DFT results

hcp strontium | PET-OMAD-S (machine-learned potential) | bulk modulus: 12 GPa [experimental value: Sr (Fm-3m): bulk modulus = 12 GPa]
rhombohedral CdSnS3 (space group #148) | DFT-r2SCAN | calculated smallest direct gap: 1.271 eV
LaThW2B8 (space group Amm2), +1.5% biaxial strain in the (001) plane | DFT-r2SCAN | lattice constant a: 3.803 Å | lattice constant b: 7.671 Å | lattice constant c: 9.646 Å | density: 9.737 g/cm³ | mean distance to the nearest neighbour: 2.068 Å | shortest distance from B to its first shell of neighbours: 1.744 Å
AlB5N6 (space group P-6m2) | DFT (LDA) | formation energy: -0.96 eV/atom
tetragonal lithium hexafluoroplatinate(IV) (space group #136), under biaxial strain of +3% in the (001) plane | DFT-PBEsol (remark: doubtful) | hole mass (harmonic mean over directions): 7.860 m_e
hexagonal Hf3As2S3 (space group #189) | DFT-PBE | density of states within about 0.2 eV of the Fermi level: 0.157 states/eV per atom
fluorite-type titanium(II) hydride | DFT (LDA) | mean Fermi velocity: 1.974 10⁵ m/s
Cd4Hg4S7Se (space group Pm), +0.5% biaxial strain in the (001) plane | SevenNet-0 (machine-learned potential) | energy relative to the unstrained cell: 0.263 meV/atom | mean in-plane stress, positive in tension: 0.311 GPa
cubic Ba3SrO4 (space group #221), [110], [001] shear strain component = +1.5% | DFT-PBE | energy relative to the unstrained cell: 0.577 meV/atom | shear stress: 0.590 GPa
monoclinic SnGeO4 (space group #14), under biaxial strain of +1% in the (001) plane | DFT-PBE | calculated band gap: 1.01 eV
tetragonal KLaRuO4 (space group #107) | revPBE | calculated band gap: 0.00 eV
rhombohedral InBPSb (space group #160) | PBE+D3(BJ) | bulk modulus: 75 GPa
monoclinic K5TlV2O7 (space group #7) | PBE+U | volume: 19.7 Å³/atom
LiFePO4 (space group I-4) | DFT-PBEsol (remark: doubtful: the gap is so narrow that the bands may be crossed or inverted) | calculated band gap: 0.12 eV
monoclinic CaZn2PAs (space group #10) | DFT-PBEsol | volume: 21.2 Å³/atom
rhombohedral GeSnN2 (space group #166), P = 2.5 GPa | DFT-r2SCAN | lattice constant a: 3.275 Å | lattice constant c: 16.46 Å | density: 7.145 g/cm³ | mean distance to the nearest neighbour: 2.287 Å | shortest distance from N to its first shell of neighbours: 2.233 Å | longest distance from N to its first shell of neighbours: 2.449 Å
rhombohedral Zn3InAlO6 (space group #160), [0001] axis strained uniaxially by +1% | DFT-r2SCAN | calculated smallest direct gap: 1.831 eV
tetragonal W4VN5 (space group #87) | DFT (LDA) | magnetic moment: 0.21 μB/atom
CuZr (space group Cm), +2% biaxial strain in the (010) plane | DFT-PBEsol | volume: 17.2 Å³/atom
Zr3Ge3N8 (space group C2), +1% biaxial strain in the (100) plane | DFT-r2SCAN | calculated band gap: 1.99 eV
rhombohedral PbZnSe2 (space group #166), lattice fixed to that of PbCdSe2 | SevenNet-0 (machine-learned potential) | elastic constant C11: 0.31 GPa | elastic constant C12: 89.18 GPa | elastic constant C13: 25.48 GPa | elastic constant C33: 74.01 GPa | elastic constant C44: -9.91 GPa
monoclinic Ti2IrPdSi4 (space group #6) | PET-OMat-S (machine-learned potential) | formation energy: -0.53 eV/atom
BiSc3SeTe5, sheet | DFT-PBEsol | formation energy: -0.87 eV/atom
Ta3Si3C4Ge2 (space group P3m1), at 20 GPa | DFT-PBE | volume: 13.1 Å³/atom
BeMg3S3Se (space group R3m) | DFT-PBEsol | density: 2.518 g/cm³ | mean distance to the nearest neighbour: 2.330 Å | lattice constant a: 3.886 Å | lattice constant c: 38.90 Å | mean distance from the Mg site to its 4 nearest neighbours: 2.450 Å
1T-tantalum(IV) selenide, under biaxial strain of -1.5% in the (0001) plane | DFT (LDA) | volume: 20.1 Å³/atom [experimental value: unstrained TaSe2 (P63/mmc): volume = 21.67 Å³/atom (diffraction)]
monoclinic Zn5S3Se2 (space group #8) | DFT (LDA) | electron effective mass: 0.12 m_e
AuMn2CoO4 (space group Pmmm) | MACE-MPA-0 (machine-learned potential) (remark: without LO-TO splitting) | highest zone-center phonon: 480 cm-1
monoclinic RuIrCo2 (space group #12), [010] axis strained uniaxially by +0.8% | DFT (LDA) | calculated band gap: 0.00 eV
orthorhombic tungstyl chloride (space group #26), [100] axis strained uniaxially by -2% | DFT (LDA) (remark: doubtful) | electron effective mass: 0.65 m_e
trigonal Ti2VSnSe8 (space group #164) | DFT-PBE | magnetic moment: 0.09 μB/atom
trigonal InAl2Sb3 (space group #156) | DFT-PBEsol | elastic constant C33: 94.86 GPa | elastic constant C44: 22.90 GPa | Poisson's ratio (Hill average): 0.279 | Vickers hardness (empirical estimate): 3.916 GPa | longitudinal speed of sound in a polycrystal: 4.213 km/s | transverse speed of sound in a polycrystal: 2.333 km/s